RPBE predicts that a Ge-for-Sb substitution (Ge_Sb) in Mg2Na2SbAs (space group Pmma, No. 51) (1/4 substitution) has a calculated width of the largest electronic gap close to E_F of 0.960 eV and a calculated HOMO-LUMO gap of 0.000 eV.
LDA predicts that a S-for-Te substitution (S_Te) (site 4 of 4) in Ni11Ge2Te4 (space group P4mm, No. 99) (S doping level: 25%) has an electronic DOS in a window of about ±0.4 eV centered on the Fermi energy of 0.664 states/eV per atom.
When NbSrO3 (Pnma) is measured, the volume is 13.07 Å³/atom (diffraction). PBEsol predicts that NbSrO3 (space group R-3m, No. 166) has a V/N of 13.0 Å³ per atom.
r²SCAN+rVV10 predicts that an ultrathin sheet of ZrHfS4 (space group C2/m, No. 12) (3L) has a valence band maximum below the vacuum level of 6.67 eV.
PBEsol gives the α-ZrSi (100) surface (10.4 Å slab) a work function φ of 2.73 eV.
PET-OMat-S+D3(BJ) (machine-learned potential) predicts that the Zn4CdSe5 (100) surface (space group I-4m2, No. 119) (4.0 Å slab) has an E_surf of 0.44 J m-2.
PBEsol gives the NiAs-type BiNi (10-10) surface (7.1 Å slab) an E_surf of 0.89 J m-2.
r²SCAN+SOC predicts that Al2Ga2N3As (space group Cm, No. 8) (remark: doubtful: it includes the strain energy of another functional's geometry) has a ΔE_f of -0.62 eV atom⁻¹.
PET-OMat-S (machine-learned potential) gives a neutral Si vacancy (next to 1 C) in Si3CGe2 (space group P3m1) (24-atom cell, from the pure elements) a formation energy E_f of 1.86 eV.
AM05 gives N substituting for O in CuO (space group P42/mmc) (6.25% N) an electronic DOS in a window of about ±0.4 eV centered on the Fermi energy of 0.528 states/eV per atom.
PET-OMat-S (machine-learned potential) predicts that a neutral Te-on-Pd antisite defect (Te_Pd) in PdTeSe (space group P3m1, No. 156) (supercell size: 27 atoms, reference: pure elements) has a formation energy E_f of 1.36 eV.
PBEsol gives the (010) surface of PdAuSn8 (space group C222) (5.9 Å film) (remark: doubtful: it includes the strain energy of another functional's geometry) an E_surf of 0.42 J m-2.
PBEsol gives the (111) surface of L12 Ni3Mn (space group Pm-3m) (6.1 Å film) an E_surf of 2.45 J m-2.
rVV10 predicts that the HfN (10-10) surface (space group P6_3/mmc, No. 194) (5.5 Å slab) (remark: doubtful) has an electronic DOS in a window of about ±0.2 eV centered on the Fermi energy of 0.305 states/eV per atom.
SevenNet-0 (machine-learned potential) gives Na3I2Cl (space group C2/c, No. 15) a bulk modulus B of 16 GPa.
SevenNet-l3i5 (machine-learned potential) gives the GeSiO4 (010) surface (space group Pc, No. 7) (5.1 Å slab) an E_surf of 0.61 J m-2.